Simulation summary

BaCrSb2 (I4/mmm, tetragonal) by DFT-LDA (remark: doubtful: it includes the strain energy of another functional's geometry) → formation energy per atom -0.37 eV per atom
ScGa5N6 (P3m1, trigonal) by DFT (PBE) → conduction-band effective mass 0.19 m₀
MnFe2Ni (P4mm) by PET-OMat-S (machine-learned potential) → wavenumber of the lowest-lying optical phonon at the Brillouin zone centre (negative if imaginary) 153.0 cm⁻¹
zinc-blende BP (F-43m, cubic) by GW (G0W0 from PBE) → computed E_g 1.98 eV; vs lab value: band gap = 2.0 eV (300 K)
AlSc6InN8 (C2/m) by DFT (PBEsol) → ρ_calc 4.914 g/cm^3, nearest-neighbor distance averaged over all atoms 2.169 angstrom, unit-cell parameter a 9.951 angstrom, lattice constant b 4.464 angstrom, unit-cell edge length c 8.905 angstrom, lattice parameter β (conventional cell) 116.6 deg
HfNbO4 (Pc, monoclinic) by DFT-LDA (remark: doubtful: it includes the strain energy of another functional's geometry) → formation energy per atom -3.40 eV per atom
WNbCSi (R3m, rhombohedral) by PET-OMAD-S (machine-learned potential) → wavenumber of the lowest-lying optical phonon at the Brillouin zone centre (negative if imaginary) 124.1 cm⁻¹
In5ScN6 (Pmm2, orthorhombic) by optB88-vdW → hole effective mass m_h* harmonically averaged over directions 0.184 m₀
La2YAlO6 (Amm2) by MACE-MPA-0 (machine-learned potential) → average volume per atom 14.5 Å3/atom
wurtzite CdS, (11-20)-plane biaxial strain: -2.4% by HSE06@PBE → computed E_g 2.12 eV; vs lab value: unstrained CdS (P63mc): band gap = 2.5 eV (298 K)
InGa3S4 (P3m1), +2% biaxial strain in the (0001) plane by r2SCAN+D3(BJ) → unit-cell parameter a 3.715 angstrom, unit-cell edge length c 15.57 angstrom, ρ_calc 4.035 g/cm^3, nearest-neighbor distance averaged over all atoms 2.398 angstrom, d_min(Ga–first shell) 2.366 angstrom, longest center-to-vertex distance in the Ga coordination polyhedron 2.617 angstrom
wurtzite ZnSe (P63mc, hexagonal), (0001)-plane biaxial strain: +1.5% by GW (G0W0 from PBEsol) → computed E_g 2.28 eV; vs lab value: unstrained ZnSe (wurtzite, P63mc): band gap = 2.8 eV (300 K, direct)
WMo3S5Se3 (Cm, monoclinic), (100)-plane biaxial strain: -1.5% by r2SCAN+D3(BJ)-ATM → computed E_g 0.89 eV
Zn3S2Se (P3m1, trigonal) by DFT (PBE) → conduction-band effective mass 0.15 m₀
LuLa4Sc3Si4 (C2/m, monoclinic), +1% uniaxial strain parallel to [001] by DFT (PBEsol) → DOS within ~0.4 eV of E_F 1.093 states/eV per atom, strain energy 0.818 meV/atom, axial stress under uniaxial loading (tensile positive) 1.132 GPa
K4Cd2CS2 (P4/mmm, tetragonal), under an applied pressure of 1 GPa by PET-OMat-S (machine-learned potential) → average volume per atom 26.8 Å3/atom
Hf3ZrO8 (Cmmm), at 7.5 GPa by PBE0@PBE → computed E_g^dir 6.191 eV
CsPbI3 (Pm-3m) by MACE-MPA-0 (machine-learned potential) → VRH shear modulus G 7.00 GPa, isotropic Young's modulus in the Voigt–Reuss–Hill (VRH) scheme 18.34 GPa, elastic stiffness constant C11 36.16 GPa, elastic stiffness constant C12 5.95 GPa, elastic stiffness constant C44 3.94 GPa, Poisson's ratio (Voigt–Reuss–Hill average) 0.309
Cd3MgZn2O6 (P31m), +0.5% uniaxial strain along [11-20] by MACE-MPA-0 (machine-learned potential) → average volume per atom 14.6 Å3/atom
InGaS2 (P63mc, hexagonal) by rVV10 (remark: without LO-TO splitting) → highest-frequency Γ mode without LO–TO splitting 308 cm⁻¹
Mn3SnO (R-3m, rhombohedral), cell parameters taken from Mn3SnC by r2SCAN meta-GGA → net magnetization 0.00 μB/atom
K2WO4 (C2/m, monoclinic), under an applied pressure of 3 GPa by DFT (PBEsol) → unit-cell parameter a 12.09 angstrom, lattice constant b 5.873 angstrom, unit-cell edge length c 7.235 angstrom, ρ_calc 4.612 g/cm^3, nearest-neighbor distance averaged over all atoms 2.017 angstrom, d_min(O–first shell) 1.785 angstrom; vs lab value: K2WO4 (C2/m): a = 12.39, b = 6.105, c = 7.56 Å (crystal structure determination, on the paper's own axes); K2WO4 (monoclinic, C2/m) at ambient pressure: density = 4.208 g/cm³
Li2OsFeN6 (R-3, rhombohedral), under an applied pressure of 8 GPa by optB86b-vdW → DOS within ~0.2 eV of E_F 0.618 states/eV per atom, spin polarization P close to the Fermi level 9.70 %, maximum site-projected spin moment 0.337 μB
zinc-blende GaN (F-43m, cubic) by PET-MAD-S 1.6 (machine-learned potential) → average volume per atom 11.4 Å3/atom; vs lab value: GaN (P63mc): volume = 11.52 Å³/atom (diffraction)